Relaxed structures from a DFT study of interstitial Au in As2Te3 (C2/m)

They can include metastable forms and reference structures, such as a clean host or a free molecule. Learned potentials proposed many of the starting structures, and made any amorphous part.

A periodic cell (As20AuTe30, charge +3), relaxed in r2SCAN+rVV10 with forces of up to 0.11 eV/Å left:
51
Lattice="-0.8559 0 9.9521 7.3066 -10.0542 0.0239 7.3066 10.0542 0.0239" pbc="T T T"
Te 5.511 -6.002 0.309
Te 5.252 -2.013 0.315
Te 5.572 1.826 0.33
Te 12.725 0.04 0.43
Te 5.426 5.971 0.372
As 2.648 -2.03 1.417
As 10.205 0.017 1.371
As 2.902 1.881 1.415
As 10.291 4.059 1.447
As 10.18 -4.11 1.501
Au 7.349 -1.668 2.052
Te 6.919 0.868 2.57
Te 7.498 7.969 2.837
Te 7.643 -8.074 2.86
Te 7.598 -4.221 2.914
Te 7.788 4.07 3.02
Te 3.882 -3.946 3.301
Te 3.902 3.936 3.271
Te 3.612 -0.034 3.363
Te 11.021 -2.106 3.523
Te 11.352 2.059 3.463
As 8.538 -2.202 4.267
As 1.175 -0.086 4.325
As 8.762 6.146 4.378
As 8.948 -6.423 4.538
As 9.027 2.329 4.612
As 5.153 -6.059 5.534
As 5.097 -2.065 5.593
As 12.452 0.021 5.596
As 5.086 2.04 5.644
As 5.277 6.05 5.646
Te 2.537 2.002 6.541
Te 9.94 4.021 6.548
Te 2.637 -2.041 6.591
Te 10.096 -4.051 6.701
Te 10.058 -0.052 6.689
Te 6.243 -8.013 7.013
Te 6.159 -4.005 7.087
Te 6.115 0.022 7.055
Te 6.225 3.956 7.117
Te 6.265 8.039 7.107
As 3.509 -0.166 8.497
As 10.943 1.941 8.507
As 3.478 4.212 8.548
As 3.677 -4.075 8.645
As 11.077 -1.991 8.673
Te 0.981 -0.031 9.628
Te 8.321 -5.963 9.657
Te 8.468 -1.955 9.679
Te 8.493 1.994 9.658
Te 8.37 5.901 9.685

A periodic cell (As20AuTe30, charge +1), relaxed in r2SCAN+rVV10:
51
Lattice="-0.8559 0 9.9521 7.3066 -10.0542 0.0239 7.3066 10.0542 0.0239" pbc="T T T"
Te 5.524 -2.065 0.321
Te 5.396 2.025 0.328
Te 5.375 -6.034 0.385
Te 12.67 0.034 0.432
Te 5.421 6.101 0.351
As 10.115 0.077 1.309
As 2.843 1.908 1.274
As 10.21 -3.884 1.364
As 10.157 3.992 1.408
As 3.114 -2.1 1.454
Te 7.309 -0.003 2.615
Te 7.425 -4.07 2.7
Te 7.436 4.089 2.731
Te 7.553 -8.035 2.819
Te 7.654 8.072 2.785
Te 3.775 -4.09 3.369
Te 10.741 -1.891 3.376
Te 3.808 0.016 3.382
Te 10.813 1.997 3.402
Te 3.74 4.001 3.398
As 8.311 1.987 4.148
As 8.511 -6.002 4.234
As 8.218 -1.992 4.184
As 1.363 0.035 4.275
As 8.616 6.02 4.258
Au 5.789 7.628 4.655
As 4.819 5.446 5.403
As 5.258 -2.032 5.73
As 5.43 -6.026 5.842
As 5.28 1.893 5.763
As 12.824 0.204 5.906
Te 2.767 -2.009 6.603
Te 10.281 0.058 6.553
Te 2.801 1.98 6.642
Te 10.212 4.016 6.582
Te 9.938 -4.02 6.681
Te 6.255 3.964 7.137
Te 6.286 -3.98 7.3
Te 6.299 -0.082 7.261
Te 6.404 8.169 7.26
Te 6.415 -7.882 7.497
As 3.579 -4.084 8.535
As 11.027 -1.967 8.472
As 3.642 -0.034 8.535
As 10.952 2.017 8.587
As 3.596 4.006 8.583
Te 8.414 -1.994 9.536
Te 8.373 2.094 9.507
Te 8.374 -6.033 9.641
Te 1.12 -0.062 9.633
Te 8.381 6.07 9.638

A periodic cell (As20AuTe30, charge -1), relaxed in r2SCAN+rVV10:
51
Lattice="-0.8559 0 9.9521 7.3066 -10.0542 0.0239 7.3066 10.0542 0.0239" pbc="T T T"
Te 5.58 -2.011 0.182
Te 5.406 -6.086 0.375
Te 5.415 2.074 0.373
Te 12.614 -0.012 0.59
Te 5.31 6.043 0.567
As 3.111 -2.009 1.209
As 10.034 -4.028 1.467
As 10.025 -0.001 1.455
As 2.964 2.096 1.468
As 10.269 3.935 1.499
Te 7.154 -4.125 2.518
Te 7.15 0.1 2.518
Te 7.688 8.031 2.454
Te 7.401 -8.108 2.7
Te 7.397 4.084 2.711
Te 3.737 -4.091 3.386
Te 3.741 0.065 3.383
Te 10.753 1.921 3.505
Te 3.449 4.105 3.486
Te 10.399 -2.011 3.602
As 7.846 -2.009 4.031
As 8.214 -6.031 4.147
As 1.25 -0.058 4.09
As 8.212 2.004 4.147
As 8.556 6.081 4.127
Au 5.795 8.103 4.251
As 5.321 -6.095 5.734
As 5.241 -2.001 5.666
As 5.339 2.075 5.744
As 5.578 6.271 6.096
As 12.867 -0.219 6.154
Te 10.332 -3.937 6.625
Te 2.784 -2.001 6.613
Te 10.312 -0.079 6.635
Te 2.837 2.098 6.624
Te 10.128 3.933 6.649
Te 6.326 -4.008 7.066
Te 6.335 -0.01 7.082
Te 6.426 -7.808 7.375
Te 6.419 3.819 7.371
Te 6.499 8.038 7.839
As 3.658 -4.095 8.458
As 3.678 0.079 8.477
As 3.644 4.107 8.538
As 10.952 1.923 8.576
As 10.908 -2.013 8.765
Te 8.382 -6.019 9.605
Te 8.333 -2.021 9.6
Te 1.182 0.052 9.61
Te 8.383 1.994 9.605
Te 8.481 5.984 9.635

A periodic cell (As20AuTe30, charge +2, net moment 1 μB), relaxed in r2SCAN+rVV10 with forces of up to 0.11 eV/Å left:
51
Lattice="-0.8559 0 9.9521 7.3066 -10.0542 0.0239 7.3066 10.0542 0.0239" pbc="T T T"
Te 5.525 -2.06 0.335
Te 5.393 2.036 0.335
Te 5.405 6.133 0.34
Te 5.405 -6.049 0.402
Te 12.659 0.012 0.4
As 10.088 0.095 1.278
As 2.819 1.91 1.278
As 10.203 -3.876 1.369
As 10.165 3.987 1.391
As 3.117 -2.121 1.472
Te 7.32 0.004 2.627
Te 7.431 -4.069 2.719
Te 7.434 4.081 2.694
Te 7.56 -8.061 2.843
Te 7.649 8.068 2.826
Te 10.761 -1.875 3.341
Te 3.763 -4.114 3.371
Te 3.833 0.015 3.412
Te 10.819 1.995 3.396
Te 3.755 3.985 3.387
As 8.308 2.001 4.14
As 8.518 -5.993 4.242
As 8.256 -1.989 4.188
As 8.591 5.989 4.249
As 1.383 0.047 4.317
Au 5.763 7.594 4.679
As 4.741 5.445 5.406
As 5.269 -2.015 5.72
As 5.241 1.88 5.735
As 5.476 -6.021 5.838
As 12.863 0.204 5.899
Te 10.302 0.08 6.531
Te 2.791 -2.023 6.629
Te 10.248 4.016 6.576
Te 9.837 -4.036 6.673
Te 2.769 1.984 6.664
Te 6.222 3.985 7.081
Te 6.294 -0.058 7.249
Te 6.3 -3.965 7.297
Te 6.397 8.175 7.28
Te 6.443 -7.881 7.501
As 3.61 -4.08 8.55
As 10.999 -1.947 8.459
As 3.635 -0.044 8.541
As 10.975 2.03 8.567
As 3.603 3.995 8.609
Te 8.398 -1.992 9.528
Te 8.384 2.103 9.476
Te 1.113 -0.079 9.64
Te 8.402 6.071 9.641
Te 8.375 -6.046 9.667

A periodic cell (As20AuTe30, charge +4, net moment 1 μB), relaxed in r2SCAN+rVV10 with forces of up to 0.11 eV/Å left:
51
Lattice="-0.8559 0 9.9521 7.3066 -10.0542 0.0239 7.3066 10.0542 0.0239" pbc="T T T"
Te 5.5 -5.999 0.317
Te 5.242 -2.029 0.344
Te 5.606 1.835 0.32
Te 12.759 0.05 0.418
Te 5.453 5.961 0.367
As 2.581 -2.038 1.352
As 10.241 -0.015 1.376
As 2.945 1.889 1.41
As 10.278 4.067 1.445
As 10.22 -4.091 1.521
Au 7.381 -1.651 2.045
Te 6.867 0.866 2.603
Te 7.441 7.98 2.793
Te 7.663 -8.053 2.859
Te 7.614 -4.206 2.932
Te 7.761 4.068 3.016
Te 3.823 -3.927 3.273
Te 3.941 3.931 3.3
Te 3.585 -0.096 3.37
Te 11.309 2.058 3.449
Te 11.039 -2.094 3.519
As 8.537 -2.181 4.272
As 1.126 -0.093 4.295
As 8.707 6.166 4.348
As 8.981 -6.418 4.552
As 9.003 2.332 4.619
As 5.134 -6.065 5.507
As 5.118 -2.042 5.618
As 12.446 0.004 5.62
As 5.106 2.03 5.642
As 5.254 6.05 5.643
Te 2.561 1.972 6.522
Te 9.939 4.035 6.534
Te 2.654 -2.04 6.612
Te 10.081 -4.039 6.716
Te 10.043 -0.049 6.715
Te 6.226 -7.998 7.003
Te 6.145 -4.028 7.081
Te 6.133 0.015 7.086
Te 6.223 3.963 7.106
Te 6.26 8.039 7.114
As 3.549 -0.173 8.519
As 10.933 1.963 8.509
As 3.499 4.21 8.536
As 3.685 -4.066 8.629
As 11.108 -1.993 8.68
Te 0.997 0.026 9.611
Te 8.348 5.887 9.649
Te 8.374 -6 9.704
Te 8.487 -1.998 9.694
Te 8.477 1.971 9.677

A periodic cell (As20AuTe30, charge +3), relaxed in r2SCAN+rVV10:
51
Lattice="-0.8559 0 9.9521 7.3066 -10.0542 0.0239 7.3066 10.0542 0.0239" pbc="T T T"
Te 5.285 -5.98 0.295
Te 5.32 -1.99 0.347
Te 12.73 0.06 0.32
Te 5.433 5.91 0.298
Te 5.373 1.854 0.581
As 10.086 -4.016 1.261
As 10.033 4.115 1.376
As 2.724 -1.987 1.546
As 2.746 1.846 1.48
As 10.321 -0.042 1.563
Te 7.487 -3.994 2.625
Te 7.359 7.954 2.61
Te 7.336 -8.02 2.656
Te 7.541 -0.033 2.757
Te 7.422 3.934 2.781
Te 11.051 -2.114 3.298
Te 3.561 -3.985 3.401
Te 3.448 0.035 3.443
Te 11.016 1.996 3.358
Te 3.525 3.833 3.664
As 8.529 -2.101 4.185
As 8.327 6.028 4.188
As 8.241 -6.125 4.287
As 0.947 0.128 4.283
As 8.527 1.969 4.264
As 12.305 -0.081 5.45
As 5.242 -5.876 5.601
As 5.414 -1.95 5.8
As 5.959 2.058 5.821
As 5.636 6.059 5.841
Te 10.325 -3.952 6.438
Au 3.871 3.475 6.356
Te 2.88 -1.926 6.522
Te 1.452 1.937 6.544
Te 10.04 4.066 6.529
Te 9.947 -0.12 6.619
Te 5.993 -8.047 7.027
Te 6.338 8.223 7.104
Te 6.352 -4.016 7.204
Te 6.373 -0.004 7.417
Te 6.797 4.019 7.43
As 3.558 -4.003 8.528
As 10.974 -1.913 8.519
As 3.497 -0.18 8.607
As 10.69 2.128 8.587
As 3.658 3.809 8.938
Te 8.396 -6.12 9.485
Te 8.444 -2.033 9.588
Te 0.976 -0.058 9.627
Te 8.345 6.086 9.608
Te 8.263 2.008 9.673

A periodic cell (As20AuTe30, charge +2, net moment 1 μB), relaxed in r2SCAN+rVV10:
51
Lattice="-0.8559 0 9.9521 7.3066 -10.0542 0.0239 7.3066 10.0542 0.0239" pbc="T T T"
Te 5.51 -6.076 0.311
Te 5.514 -1.963 0.31
Te 12.669 -0.062 0.423
Te 5.375 2.077 0.404
Te 5.352 6.033 0.512
As 10.019 -4.025 1.366
As 3.044 -2.013 1.398
As 10.131 0.003 1.415
As 2.836 2 1.388
As 10.343 4.021 1.417
Te 7.27 -4.026 2.484
Te 7.334 -8.121 2.641
Te 7.324 0.075 2.638
Te 7.644 4.11 2.802
Te 7.647 7.949 2.798
Au 5.532 6.039 3.333
Te 3.901 -4.025 3.39
Te 3.377 4.002 3.435
Te 10.668 -2.001 3.463
Te 3.631 0.094 3.467
Te 10.934 1.912 3.485
As 8.13 -6.014 4.082
As 8.119 -2.034 4.08
As 1.117 0.032 4.213
As 8.424 1.969 4.232
As 8.801 6.027 4.355
As 5.29 -6.046 5.721
As 5.288 -1.995 5.724
As 12.65 -0.005 5.781
As 5.355 2.017 5.767
As 5.361 6.035 5.916
Te 10.12 -4.023 6.535
Te 2.822 -1.978 6.62
Te 10.155 -0.044 6.636
Te 2.855 2.06 6.611
Te 10.129 3.996 6.639
Te 6.317 -8.063 7.231
Te 6.318 -4.021 7.167
Te 6.324 0.015 7.24
Te 6.382 3.991 7.31
Te 6.38 8.083 7.311
As 3.652 -4.02 8.5
As 3.558 3.988 8.535
As 10.86 -1.976 8.558
As 3.65 0.06 8.559
As 10.948 1.955 8.584
Te 8.351 -6.051 9.557
Te 8.345 -2.004 9.555
Te 1.109 -0.065 9.606
Te 8.407 2.071 9.63
Te 8.485 6.031 9.703

A periodic cell (As20AuTe30, charge +2, net moment 1 μB), relaxed in r2SCAN+rVV10:
51
Lattice="-0.8559 0 9.9521 7.3066 -10.0542 0.0239 7.3066 10.0542 0.0239" pbc="T T T"
Te 5.374 -6.153 0.281
Te 5.503 -2.152 0.272
Te 12.594 -0.022 0.386
Te 5.452 1.962 0.41
Te 5.325 6.1 0.432
As 2.976 -2.13 1.254
As 2.9 2.053 1.333
As 10.138 4.105 1.32
As 10.074 0.069 1.392
As 10.045 -3.991 1.601
Te 7.433 4.107 2.609
Te 7.398 -4.459 2.661
Te 7.573 -8.308 2.818
Te 7.537 8.055 2.753
Te 7.432 0.124 2.881
Te 3.643 -4.135 3.307
Te 10.914 2.01 3.272
Te 10.967 -2.058 3.382
Te 3.88 -0.041 3.419
Te 3.671 3.936 3.414
As 8.46 2.217 4.183
As 8.467 6.014 4.183
As 8.481 -6.285 4.261
As 1.327 -0.169 4.296
As 8.701 -1.507 4.562
Au 6.694 -3.148 4.833
As 4.961 -1.43 5.453
As 5.303 -6.296 5.711
As 12.441 -0.158 5.68
As 5.26 2.222 5.778
As 5.253 6.025 5.768
Te 9.872 -0.045 6.524
Te 10.101 3.935 6.531
Te 2.718 -2.066 6.596
Te 10.084 -4.123 6.659
Te 2.804 2.012 6.69
Te 6.311 0.15 7.12
Te 6.189 -8.319 7.179
Te 6.368 -4.4 7.22
Te 6.197 8.051 7.222
Te 6.292 4.123 7.336
As 3.74 -4.019 8.352
As 3.656 0.091 8.586
As 10.819 2.047 8.602
As 3.601 4.118 8.63
As 10.764 -2.109 8.691
Te 8.278 1.954 9.549
Te 8.433 6.085 9.51
Te 1.134 -0.028 9.582
Te 8.357 -6.132 9.664
Te 8.236 -2.155 9.684

A periodic cell (As20AuTe30, charge +1), relaxed in r2SCAN+rVV10 with forces of up to 0.14 eV/Å left:
51
Lattice="-0.8559 0 9.9521 7.3066 -10.0542 0.0239 7.3066 10.0542 0.0239" pbc="T T T"
Te 5.372 5.996 0.341
Te 5.631 -6.049 0.367
Te 5.358 -1.988 0.393
Te 12.639 -0.04 0.384
Te 5.37 2.045 0.372
Au 8.513 4.06 0.75
As 2.792 -1.927 1.328
As 10.076 -0.091 1.345
As 2.843 2.022 1.415
As 10.17 -4.059 1.462
As 10.809 4.026 1.885
Te 7.389 -8.048 2.651
Te 7.406 -4.035 2.677
Te 7.447 0.068 2.828
Te 7.426 7.954 2.783
Te 7.355 4.026 3.107
Te 10.888 -2.021 3.429
Te 3.537 -0.021 3.429
Te 3.56 4.001 3.416
Te 3.765 -3.921 3.476
Te 11.09 1.912 3.49
As 8.357 -6.05 4.186
As 8.392 -2.042 4.199
As 1.031 0.004 4.153
As 8.578 1.943 4.398
As 8.55 6.095 4.379
As 5.233 6.017 5.739
As 5.32 -6.037 5.807
As 5.42 -2.031 5.8
As 12.637 0.006 5.775
As 5.31 2 5.787
Te 2.905 -2.012 6.544
Te 10.061 -4.038 6.607
Te 10.141 0.006 6.562
Te 2.817 1.981 6.568
Te 10.123 4.026 6.634
Te 6.271 8.013 7.206
Te 6.331 -8.06 7.256
Te 6.354 -4.049 7.3
Te 6.352 0.011 7.276
Te 6.268 4.032 7.278
As 3.536 -3.933 8.501
As 10.853 1.931 8.549
As 3.535 4.004 8.493
As 10.914 -2.076 8.603
As 3.659 0.046 8.607
Te 8.261 1.784 9.408
Te 8.241 6.299 9.36
Te 8.347 -6.054 9.608
Te 8.358 -2.067 9.627
Te 1.084 0.036 9.582

A periodic cell (As20AuTe30, charge +1), relaxed in r2SCAN+rVV10 with forces of up to 0.20 eV/Å left:
51
Lattice="-0.8559 0 9.9521 7.3066 -10.0542 0.0239 7.3066 10.0542 0.0239" pbc="T T T"
Te 5.458 -6.112 0.4
Te 5.422 -2.107 0.395
Te 12.658 -0.009 0.415
Te 5.384 1.962 0.351
Te 5.465 6.452 0.879
As 10.085 -0.004 1.397
As 2.891 1.958 1.423
As 10.141 -4.011 1.532
As 2.88 -2.125 1.477
As 10.247 3.943 1.496
Te 7.358 0.011 2.613
Te 7.355 -4.113 2.701
Te 7.522 -8.115 2.82
Te 7.518 4.022 2.762
Te 7.585 8.026 2.93
Te 3.751 -4.102 3.388
Te 3.642 4.036 3.384
Te 10.729 -2.002 3.516
Te 3.783 -0.023 3.469
Te 10.927 1.913 3.452
As 8.206 -2.036 4.152
As 8.427 1.949 4.175
As 8.461 -6.054 4.256
As 1.315 0 4.325
As 8.613 5.969 4.34
As 5.163 1.783 5.598
As 5.157 6.076 5.583
As 5.418 -6.124 5.826
As 5.264 -2.095 5.792
As 12.726 -0.03 5.856
Te 10.061 -4.055 6.639
Te 10.218 -0.064 6.625
Te 2.712 1.904 6.566
Te 10.212 3.951 6.573
Te 2.788 -2.095 6.654
Te 6.501 3.997 6.736
Te 6.265 -0.056 7.201
Te 6.311 7.939 7.212
Te 6.314 -4.089 7.316
Te 6.392 -8.111 7.369
As 3.38 3.834 8.371
As 3.629 -4.14 8.558
As 10.905 -1.979 8.636
As 10.93 1.947 8.619
As 3.622 -0.151 8.686
Au 5.699 4.832 9.079
Te 8.355 -2.02 9.597
Te 8.388 2.018 9.602
Te 8.341 -6.078 9.666
Te 1.089 -0.082 9.679
Te 8.386 5.949 9.706

A periodic cell (As20AuTe30, net moment 1 μB), relaxed in r2SCAN+rVV10:
51
Lattice="-0.8559 0 9.9521 7.3066 -10.0542 0.0239 7.3066 10.0542 0.0239" pbc="T T T"
Te 5.476 -6.061 0.29
Te 5.476 -1.981 0.296
Te 12.683 -0.05 0.446
Te 5.375 2.062 0.429
Te 5.361 6.034 0.517
As 10.017 -4.025 1.352
As 2.992 -2.004 1.377
As 2.853 2.019 1.431
As 10.296 4.023 1.388
As 10.165 -0.009 1.456
Te 7.215 -4.022 2.412
Te 7.288 -8.139 2.599
Te 7.298 0.094 2.607
Te 7.587 4.078 2.802
Te 7.583 7.982 2.8
Te 3.841 -4.019 3.374
Te 3.599 0.08 3.427
Au 5.489 6.018 3.384
Te 10.623 -2.036 3.528
Te 10.913 1.929 3.45
Te 3.308 4.036 3.514
As 8.04 -6.007 4.034
As 8.052 -2.039 4.036
As 1.09 0.041 4.179
As 8.408 1.97 4.209
As 8.735 6.031 4.309
As 5.295 -6.041 5.721
As 5.304 -1.997 5.731
As 12.722 -0.025 5.821
As 5.429 2.03 5.811
As 5.477 6.029 5.985
Te 10.248 -4.023 6.566
Te 2.82 -1.963 6.597
Te 10.226 -0.063 6.643
Te 2.93 2.067 6.621
Te 10.119 3.978 6.613
Te 6.333 -4.023 7.14
Te 6.349 -8.029 7.212
Te 6.356 -0.015 7.233
Te 6.456 3.933 7.388
Te 6.45 8.134 7.381
As 3.648 -4.017 8.511
As 3.627 0.066 8.541
As 10.919 -2.001 8.587
As 10.934 1.945 8.557
As 3.618 4.011 8.567
Te 8.386 -6.033 9.542
Te 8.383 -2.02 9.544
Te 1.107 -0.005 9.6
Te 8.416 2.016 9.625
Te 8.441 6.036 9.658

A periodic cell (As20AuTe30, net moment 1 μB), relaxed in r2SCAN+rVV10:
51
Lattice="-0.8559 0 9.9521 7.3066 -10.0542 0.0239 7.3066 10.0542 0.0239" pbc="T T T"
Te 5.387 -5.975 0.144
Te 5.344 -1.963 0.159
Te 12.766 0.012 0.422
Te 5.285 2.008 0.433
Te 5.318 6.028 0.501
As 2.888 -2.05 1.349
As 10.223 4.028 1.314
As 10.05 -3.897 1.485
As 2.761 2.054 1.489
As 10.264 0.052 1.552
Au 6.886 -5.662 2.326
Te 7.298 -3.05 2.492
Te 7.535 4.01 2.776
Te 7.566 7.945 2.796
Te 7.417 -8.326 2.889
Te 7.608 0.132 2.97
Te 3.749 -3.996 3.312
Te 3.75 0.007 3.322
Te 11.098 2.048 3.402
Te 11.068 -1.97 3.47
Te 3.385 4.069 3.481
As 8.243 -6.322 4.344
As 1.357 -0.297 4.319
As 8.614 5.945 4.251
As 8.655 2.201 4.356
As 8.635 -1.826 4.461
As 5.159 -1.887 5.643
As 5.208 -6.05 5.756
As 12.667 -0.062 5.775
As 5.227 2.101 5.753
As 5.413 6.023 5.804
Te 2.675 -1.945 6.53
Te 10.222 -4.001 6.622
Te 2.718 2.089 6.602
Te 10.034 4.006 6.574
Te 10.168 -0.05 6.651
Te 6.199 -3.934 7.102
Te 6.28 -8.063 7.221
Te 6.196 0.069 7.171
Te 6.309 3.999 7.308
Te 6.409 8.031 7.268
As 3.543 -3.873 8.393
As 3.437 0.157 8.518
As 10.937 -2.089 8.611
As 10.925 1.82 8.551
As 3.549 4.073 8.686
Te 8.459 -1.952 9.576
Te 0.969 0.049 9.607
Te 8.419 1.96 9.65
Te 8.367 6.019 9.606
Te 8.336 -5.935 9.69

A periodic cell (As20AuTe30, charge -1), relaxed in r2SCAN+rVV10:
51
Lattice="-0.8559 0 9.9521 7.3066 -10.0542 0.0239 7.3066 10.0542 0.0239" pbc="T T T"
Te 5.254 -2.077 0.341
Te 5.383 -6.077 0.368
Te 12.718 -0.052 0.399
Te 5.238 2.043 0.351
Te 5.343 6.033 0.409
As 10.15 -0.045 1.255
As 10.126 3.921 1.428
As 10.062 -3.965 1.47
As 2.775 -2.102 1.487
As 2.742 2.066 1.481
Te 7.264 -0.031 2.175
Te 7.295 -4.181 2.647
Te 7.326 4.254 2.62
Te 7.386 -8.098 2.864
Te 7.409 8.042 2.922
Te 3.615 -4.118 3.346
Te 10.697 -1.951 3.409
Te 3.644 -0.001 3.35
Te 10.806 1.907 3.359
Te 3.547 4.083 3.361
As 8.252 1.814 3.811
As 8.154 -1.76 3.96
As 8.341 -5.995 4.212
As 1.182 -0.002 4.289
As 8.43 5.966 4.261
As 5.484 -6.078 5.83
Au 7.935 0.264 5.758
As 5.185 -1.997 5.857
As 5.196 1.913 5.903
As 5.483 5.983 5.86
As 13.163 -0.041 5.968
Te 10.607 -0.04 6.437
Te 10.248 -3.968 6.509
Te 10.261 3.912 6.524
Te 2.695 -2.087 6.578
Te 2.69 2.046 6.598
Te 6.327 -3.997 7.249
Te 6.33 3.92 7.312
Te 6.567 -7.987 7.446
Te 6.554 7.904 7.457
Te 6.066 -0.061 7.557
As 3.484 -4.135 8.503
As 10.989 -2.06 8.54
As 3.463 4.075 8.544
As 11.025 1.962 8.56
As 3.3 -0.013 8.726
Te 8.419 -2.025 9.433
Te 8.445 1.966 9.438
Te 8.285 -6.001 9.625
Te 8.338 5.952 9.619
Te 0.837 -0.027 9.755

A periodic cell (As20AuTe30, charge -1), relaxed in r2SCAN+rVV10 with forces of up to 0.15 eV/Å left:
51
Lattice="-0.8559 0 9.9521 7.3066 -10.0542 0.0239 7.3066 10.0542 0.0239" pbc="T T T"
Te 5.349 -6.04 0.316
Te 5.317 -2.113 0.282
Te 12.703 0.096 0.433
Te 5.408 2.127 0.36
Te 5.392 5.937 0.432
As 10.018 0.114 1.223
As 2.728 -2.075 1.321
As 10.199 -3.982 1.444
As 2.835 2.185 1.618
As 10.2 4.061 1.586
Te 7.395 0.055 2.525
Te 7.545 -8.089 2.817
Te 7.57 -3.996 3.048
Te 7.545 4.048 2.957
Te 7.584 7.973 2.981
Te 11.088 -1.95 3.156
Te 3.885 -4.085 3.255
Te 3.778 -0.018 3.435
Te 10.937 1.893 3.402
Te 3.786 4.117 3.449
As 8.613 -1.851 4.129
As 8.422 1.909 4.193
As 1.263 0.03 4.259
As 8.735 6.072 4.516
As 8.723 -5.903 4.658
As 4.959 -6.007 5.557
Au 11.172 -3.055 5.626
As 5.005 -1.883 5.572
As 5.08 2.014 5.66
As 6.198 6.243 5.871
As 12.985 -0.075 6.013
Te 2.568 -1.973 6.568
Te 10.45 -0.181 6.551
Te 2.616 1.975 6.628
Te 9.827 3.937 6.601
Te 9.159 -4.239 6.82
Te 6.159 -0.009 7.086
Te 6.281 -7.835 7.196
Te 5.825 -4.029 7.159
Te 6.176 3.979 7.229
Te 6.684 8.106 7.709
As 3.345 -3.993 8.391
As 3.318 4.006 8.427
As 10.909 2.06 8.569
As 11.152 -1.924 8.794
As 3.651 0.082 8.825
Te 8.493 -2.05 9.499
Te 8.334 2.024 9.52
Te 1.083 0.079 9.744
Te 8.247 -6.114 9.767
Te 8.12 5.953 9.799

A periodic cell (As20AuTe30, charge +2, net moment 1 μB), relaxed in r2SCAN+rVV10:
51
Lattice="-0.8559 0 9.9521 7.3066 -10.0542 0.0239 7.3066 10.0542 0.0239" pbc="T T T"
Te 5.506 2.001 0.303
Te 5.366 -6.13 0.425
Te 5.434 -2.064 0.413
Te 12.72 0.028 0.397
Te 5.425 6.108 0.356
Au 0.776 1.149 1.029
As 10.18 -3.908 1.341
As 10.088 3.965 1.39
As 2.922 -2.155 1.481
As 10.156 0.043 1.477
As 3.11 2.227 1.492
Te 7.445 -0.026 2.647
Te 7.35 4.014 2.633
Te 7.438 -4.03 2.684
Te 7.556 8.114 2.951
Te 7.296 -8.094 3.406
Te 3.579 -4.065 3.396
Te 10.915 -2.025 3.397
Te 3.863 -0.03 3.381
Te 3.687 4.04 3.433
Te 10.813 1.989 3.48
As 8.411 -2.033 4.177
As 8.294 2.022 4.169
As 8.377 5.955 4.22
As 8.492 -5.873 4.317
As 1.547 -0.112 4.576
As 12.54 0.025 5.74
As 5.291 1.963 5.722
As 5.219 5.984 5.676
As 5.344 -6.023 5.842
As 5.412 -2.043 5.774
Te 10.091 -4.038 6.635
Te 2.913 -2.084 6.561
Te 10.084 -0.011 6.625
Te 2.825 1.987 6.629
Te 10.155 4.041 6.614
Te 6.265 8.029 7.137
Te 6.277 4.027 7.185
Te 6.279 -8.069 7.292
Te 6.301 -0.01 7.263
Te 6.341 -4.045 7.367
As 10.889 -1.953 8.517
As 3.563 -0.025 8.452
As 10.886 2 8.567
As 3.713 4.096 8.599
As 3.703 -4.095 8.701
Te 0.964 -0.439 9.173
Te 8.467 -6.053 9.646
Te 8.358 -1.992 9.607
Te 8.333 1.976 9.608
Te 8.406 5.982 9.675

A periodic cell (As20AuTe30, charge +1), relaxed in r2SCAN+rVV10 with forces of up to 0.11 eV/Å left:
51
Lattice="-0.8559 0 9.9521 7.3066 -10.0542 0.0239 7.3066 10.0542 0.0239" pbc="T T T"
Te 5.476 -6.016 0.29
Te 12.782 -0.032 0.274
Te 5.365 -1.978 0.438
Te 5.367 5.966 0.373
Te 5.357 1.994 0.476
As 2.725 1.967 1.342
As 10.153 -4.058 1.43
As 2.81 -2.031 1.38
As 10.307 -0.011 1.36
As 10.315 4.044 1.429
Te 7.254 -8.052 2.407
Te 7.281 7.955 2.539
Te 7.339 -3.956 2.642
Te 7.628 0.052 2.825
Te 7.579 3.921 2.817
Au 5.502 1.936 3.336
Te 3.566 -3.954 3.426
Te 10.962 -2.103 3.421
Te 11.205 2.008 3.373
Te 3.314 -0.016 3.478
Te 3.352 3.964 3.461
As 0.742 -0.009 4.011
As 8.103 -6.078 4.07
As 8.476 -2.058 4.231
As 8.361 6.071 4.181
As 8.809 1.972 4.371
As 5.285 -6.031 5.714
As 12.511 -0.01 5.69
As 5.295 5.997 5.747
As 5.452 -1.994 5.841
As 5.383 1.972 5.941
Te 10.13 -4.096 6.626
Te 2.938 -1.981 6.592
Te 10.046 -0.029 6.6
Te 2.841 1.972 6.559
Te 10.107 4.068 6.609
Te 6.281 -8.07 7.126
Te 6.271 8.028 7.166
Te 6.353 -4.059 7.279
Te 6.372 4.038 7.308
Te 6.431 -0.02 7.425
As 10.885 2.028 8.492
As 3.549 3.993 8.518
As 3.639 -3.955 8.56
As 10.93 -2.117 8.573
As 3.601 -0.032 8.573
Te 1.058 -0.029 9.521
Te 8.343 -6.072 9.573
Te 8.394 -2.021 9.646
Te 8.403 6.006 9.606
Te 8.423 2.022 9.668
